Crystal & Symmetry & System & Functional & Remark & Result & experiment \\
\hline
CsRbAg2BrCl3 & #8 & - & PET-MAD-S 1.6 (machine-learned potential) & - & volume per atom 32.2 Å^3/atom & - \\
Cd3PbSTe3 & #156 & - & GGA-PBEsol & - & theoretical bandgap energy 0.50 eV & - \\
Mg6Bi2N & Fm-3m & - & MS0 & - & theoretical bandgap energy 0.00 eV & - \\
Y4CSeS2 & P2/m & - & GGA-PBEsol & - & lowest optical-branch frequency at the BZ center (negative for an imaginary mode) 110.5 cm-1; electron-phonon coupling parameter 0.312; average distance an electron travels between collisions at 300 K 8.306 nm & - \\
C2H6Zn & #14 & at 1 GPa & DSH & - & theoretical lowest direct band-gap energy E_dir 7.272 eV & - \\
Cd2Mg3S2Te3 & R3m & +2% biaxial strain in the (0001) plane, other dimensions held & GGA-PBEsol & - & theoretical bandgap energy 0.66 eV & - \\
SrLaAuSTe2 & #63 & - & r2SCAN+rVV10 & - & hole effective mass mh* harmonically averaged over directions 0.394 m_e & - \\
Pb3SnS4 & #123 & - & TASK & - & theoretical lowest direct band-gap energy E_dir 0.721 eV & - \\
Ga3Al3N2As4 & P3m1 & - & GGA-PBEsol & - & compression modulus 83 GPa & - \\
ScInAl2N4 & #115 & -1.2% biaxial strain in the (100) plane & HSE & - & theoretical bandgap energy 3.10 eV & - \\
Na3AuC4N4 & #161 & - & HSE & - & lowest optical-branch frequency at the BZ center (negative for an imaginary mode) 25.54 cm-1 & - \\
Sr4Au2N & #139 & - & PET-OMat-S (machine-learned potential) & without LO-TO splitting & highest phonon wavenumber at q = 0 (without LO–TO splitting) 289 cm-1 & - \\
NaMnSb & #129 & -0.5% uniaxial strain along [100] & MACE-MPA-0 (machine-learned potential) & - & volume per atom 26.4 Å^3/atom & - \\
Li2HfF6 & P-31m & - & QSGW & - & theoretical bandgap energy 13.88 eV & - \\
NaRa2O6Br & #225 & -1.5% biaxial strain in the (001) plane & HSE & - & theoretical lowest direct band-gap energy E_dir 2.854 eV & - \\
BaPtTe6 & #2 & - & HSE & - & ΔHf -0.56 eV per atom & - \\
scheelite-type ScVO4 & #88 & +1% biaxial strain in the (110) plane & GGA-PBEsol & - & volume per atom 10.3 Å^3/atom & unstrained ScVO4 (I41/amd): volume 11.72 Å³/atom (diffraction) \\
AlN & #160 & at 7.5 GPa & HSE & - & theoretical lowest direct band-gap energy E_dir 5.917 eV & AlN (F-43m): smallest direct gap 5.93 eV (film, spectroscopic ellipsometry) \\
NaMgAs & #129 & - & RS-DDH & - & theoretical lowest direct band-gap energy E_dir 1.790 eV & - \\
CuZnBi & F-43m & - & HSE & - & volume per atom 20.5 Å^3/atom & - \\
Bi4Se4IBr2Cl & Cm & - & optPBE-vdW & - & volume per atom 34.4 Å^3/atom & - \\
TiMo5Ge2 & P-4m2 & - & MACE-MPA-0 (machine-learned potential) & - & lowest optical-branch frequency at the BZ center (negative for an imaginary mode) 131.5 cm-1 & - \\
Sn5GeSi3C & Cm & at 1.5 GPa & r²SCAN & - & lowest optical-branch frequency at the BZ center (negative for an imaginary mode) 53.79 cm-1 & - \\
NiAgC4N4 & #63 & - & r2SCAN+rVV10 & - & volume per atom 15.8 Å^3/atom & - \\
Cs2PdF3Cl & Amm2 & - & GGA-PBEsol & - & static εr 5.8 & - \\
SrCaHg2Sn2 & #156 & - & GGA-PBEsol & - & lowest optical-branch frequency at the BZ center (negative for an imaginary mode) 55.30 cm-1 & - \\
Ca2CdIBr5 & Cm & -1.2% uniaxial strain along [010] & rVV10 & - & lowest optical-branch frequency at the BZ center (negative for an imaginary mode) 30.86 cm-1 & - \\
WRh4 & #87 & - & PET-OMat-S (machine-learned potential) & without LO-TO splitting & highest phonon wavenumber at q = 0 (without LO–TO splitting) 206 cm-1 & - \\
SrPbBrCl3 & Pmm2 & - & r2SCAN+rVV10 & - & ΔHf -2.11 eV per atom & - \\
Sr2SnBi2 & #36 & - & GGA-PBEsol & - & ΔHf -0.66 eV per atom & - \\
Fe7Al2 & #164 & at 6 GPa & r²SCAN & - & net magnetic moment μ 1.87 μ_B/atom & - \\
Ag5Sn & #155 & +2.4% biaxial strain in the (10-10) plane & HSE12s & - & E_strained − E_unstrained 3.221 meV/atom; mean biaxial stress (tension positive) 1.850 GPa & - \\